DFT results

In the lab, Al0.5In0.5P (alloy, F-43m) shows a smallest direct gap of 2.69 eV (film, 5 K). According to M08-SO, trigonal indium aluminum phosphide (InAlP2) in #156 (-1.5% axial strain in the [0001] direction) has a calculated smallest direct gap of 4.318 eV.
According to DSH, tetragonal gallium aluminum phosphide (Ga3Al2P5) in #119 has a calculated smallest direct gap of 2.517 eV.
At the DD-PBE0 level, hexagonal NaAlAsH in #186 (+2% axial strain in the [11-20] direction) shows a calculated smallest direct gap of 3.343 eV.
According to SCAN, monoclinic In2GaAlP3As in #8 (in the In2GaAlP3Sb lattice) has a calculated smallest direct gap of 0.942 eV.
According to B1WC, InGa3P3As in Amm2 (-0.5% uniaxial strain along [001]) has a calculated smallest direct gap of 1.810 eV.
According to HSE06, monoclinic calcium tungsten oxide (CaWO4) in #13 (+1.6% biaxial strain parallel to (100)) has a calculated smallest direct gap of 5.039 eV.
At the HSE06 level, monoclinic ZnTeO4 in #13 (+2.4% biaxial strain parallel to (010)) shows a calculated smallest direct gap of 2.861 eV, an energy relative to the unstrained cell of 10.62 meV/atom and a mean in-plane stress, positive in tension of 6.181 GPa.
According to HSE06, monoclinic Sc2S2O6ClF in #6 (in the Sc2Se2O6ClF lattice) has a calculated smallest direct gap of 5.299 eV.
At the AM05 level, rhombohedral Al2PAs in #166 shows a calculated smallest direct gap of 0.613 eV.
In experiments on unstrained PbO (P4/nmm), the smallest direct gap is 2.84 eV (300 K, optical absorption). At the rVV10 level, PbO in I4/m (+3.6% shear strain between [100] and [001]) shows a calculated smallest direct gap of 1.232 eV.
At the GW (G₀W₀@r2SCAN) level, Al2NP in P-4m2 shows a calculated smallest direct gap of 2.958 eV.
According to SCAN0, hexagonal rubidium zinc antimonide (RbZnSb) in #187 (in the KZnSb lattice) has a calculated smallest direct gap of 2.065 eV.
At the B3PW91 level, orthorhombic mercury zinc selenide (HgZnSe2) in #26 shows a calculated smallest direct gap of 1.208 eV.
At the rev-vdW-DF2 level, Mo2SSeTe2 in R3m (+2.4% biaxial strain in the (0001) plane, other dimensions held) shows a calculated smallest direct gap of 0.761 eV.
According to HSE06+D3(BJ), Sc2SnSi3O11 in P1 (on the lattice of Al2SnSi3O11) has a calculated smallest direct gap of 5.578 eV.
According to PBEsol, tetragonal potassium aluminum selenide (KAlSe2) in #122 has a calculated smallest direct gap of 2.612 eV.
According to LDA, orthorhombic Cu6SnWSe4S4 in #44 (+0.8% biaxial strain parallel to (010)) has a calculated smallest direct gap of 0.172 eV.
According to HSE06@PBE, KNO3 in R3m has a calculated smallest direct gap of 5.165 eV.
According to MN15, Mg2HgP2 in P3m1 has a calculated smallest direct gap of 2.387 eV.
At the LDA level, triclinic MgGaAlSeS2Te in #1 (+1.6% biaxial strain parallel to (001)) shows a calculated smallest direct gap of 2.043 eV.
According to HISS+SOC, Cs2AgRhCl6 in Fm-3m (on the lattice of Cs2KRhCl6) has a calculated smallest direct gap of 3.149 eV.
At the N12-SX level, orthorhombic Na3HF2 in #71 shows a calculated smallest direct gap of 7.018 eV.
At the DD-RSH-CAM level, orthorhombic cesium rubidium selenide (CsRbSe2) in #26 shows a calculated smallest direct gap of 3.273 eV.
At the B3LYP+SOC level, Na8SF6 in R-3 (on the lattice of Ag8SF6) shows a calculated smallest direct gap of 3.973 eV.
At the HISS level, trigonal HfZr2S2Se4 in #156 (under 3 GPa pressure) shows a calculated smallest direct gap of 2.005 eV.
At the HSEsol level, orthorhombic manganese aluminum germanide (MnAlGe) in #62 shows a calculated smallest direct gap of 2.003 eV.
In experiments on unstrained AlN (wurtzite, P63mc), the band gap is 6.2 eV (300 K, direct). At the HSE06 level, wurtzite AlN in P63mc (-3.6% biaxial strain in the (10-10) plane) shows a calculated smallest direct gap of 5.876 eV.
According to HSE06, KAuSe2 in P4/mbm (-2% biaxial strain in the (100) plane) has a calculated smallest direct gap of 2.036 eV, an energy relative to the unstrained cell of 4.581 meV/atom and a mean in-plane stress, positive in tension of -1.307 GPa.
According to LDA, tetragonal cesium sodium mercury oxide (CsNaHgO2) in #107 has a calculated smallest direct gap of 1.690 eV.
Experiment gives CdP2 (P43212) a band gap of 2.02 eV (single crystal, 293 K). At the r2SCAN50 level, CdP2 in Pna21 shows a calculated smallest direct gap of 4.639 eV.
At the r2SCAN level, rhombohedral indium aluminum sulfide (In3AlS6) in #146 shows a calculated smallest direct gap of 1.687 eV.
According to HISS+SOC, rhombohedral MgB2GeO6 in #148 ((11-20) biaxial strain, ε∥ = +4.5%, ε⊥ = 0) has a calculated smallest direct gap of 7.057 eV.